Pd4Ag2AlGa (Pmmm), 2 + 2 superlattice
functional: r2SCAN
volume: 15.1 Å³/atom

barium strontium magnesium selenide Ba2SrMgSe4 (P2/m)
functional: MACE-MPA-0 (machine-learned potential)
bulk modulus B0: 42 GPa

BaCa2Mg intermetallic (P4mm)
functional: PBEsol
length of lattice vector a: 4.170 angstrom
cell length c: 9.155 angstrom
D_calc: 2.522 g/cc
average nearest-neighbor distance ⟨dNN⟩: 3.562 angstrom
mean interatomic distance between calcium and its 13 nearest neighbouring atoms: 3.904 angstrom

Ti6NiPt (Pm-3), 1 + 1 superlattice
functional: v2-sregTM
D(E) averaged from about 0.4 eV below to about 0.4 eV above EF: 1.262 states/eV per atom

NbAg intermetallic (Cmme)
functional: PBEsol
volume: 17.0 Å³/atom

calcium magnesium hydride Ca2MgH6 (P-3m1)
functional: r2SCAN
E_form: -0.50 eV/atom

ordered Cs0.5K0.5BaSb (P-3m1), (1,1) superlattice
functional: HSEsol
bulk modulus B0: 24 GPa

titanium silicide Ti2Si (I4/mcm)
functional: r2SCAN
volume: 15.4 Å³/atom

ScGa2 intermetallic (P6/mmm)
functional: SevenNet-0 (machine-learned potential)
E_form: -0.57 eV/atom

zirconium titanium germanide ZrTiGe (P4/nmm)
functional: LDA (VWN)
D(E) averaged from about 0.4 eV below to about 0.4 eV above EF: 0.851 states/eV per atom

TiFeIrGa (F-43m)
functional: WC
remark: doubtful: it includes the strain energy of another functional's geometry
E_form: -0.66 eV/atom

ordered LiTa0.5Nb0.5O2 (P-3m1), (2,2) superlattice
functional: r2SCAN
remark: doubtful: the cell may not be fully relaxed
calculated band gap Eg: 1.61 eV

cubic antiperovskite Ca3GeO
functional: HSE06
length of lattice vector a: 4.717 angstrom
D_calc: 3.305 g/cc
average nearest-neighbor distance ⟨dNN⟩: 2.554 angstrom
mean interatomic distance between germanium and its 12 nearest neighbouring atoms: 3.335 angstrom
experiment: a = 4.728 Å (diffraction)

TiW2Mn (P4/nmm)
functional: r2SCAN-L
D(E) averaged from about 0.4 eV below to about 0.4 eV above EF: 0.585 states/eV per atom

BCMn4 (Pbcm), (2,2) superlattice
functional: PBEsol
volume: 8.4 Å³/atom

yttrium lutetium bismuth oxide YLuBi2O8 (P-1), (2,2) superlattice
functional: SevenNet-l3i5 (machine-learned potential)
E_form: -2.01 eV/atom

HfTiS4 (P-3m1), 2 + 2 superlattice
functional: r2SCAN+D3(BJ)
D(E) averaged from about 0.4 eV below to about 0.4 eV above EF: 0.342 states/eV per atom

CdPbSTe (R3m)
functional: PET-OMAD-S (machine-learned potential)
volume: 31.9 Å³/atom

HfIr intermetallic (P4/mmm)
functional: vdW-DF3-opt1
D(E) averaged from about 0.4 eV below to about 0.4 eV above EF: 0.747 states/eV per atom

CoPdMnNi (R3m), 1 + 1 superlattice
functional: PBEsol
remark: doubtful
volume: 11.5 Å³/atom

WC-type tantalum carbide
functional: WC
remark: doubtful: it includes the strain energy of another functional's geometry
E_form: -0.27 eV/atom
experiment: TaC (Fm-3m): formation enthalpy -0.74153 eV/atom (298 K)

Hf4S2Se5Te (P3m1)
functional: r2SCAN-L
D(E) averaged from about 0.4 eV below to about 0.4 eV above EF: 0.181 states/eV per atom

Ta2VMn intermetallic (P4/mmm)
functional: r2SCAN
D(E) averaged from about 0.4 eV below to about 0.4 eV above EF: 0.850 states/eV per atom

β-MoGe2 (I4/mmm)
functional: PET-OMat-S (machine-learned potential)
volume: 15.4 Å³/atom
experiment: MoGe2 (Pnma): volume 15.65 Å³/atom (diffraction)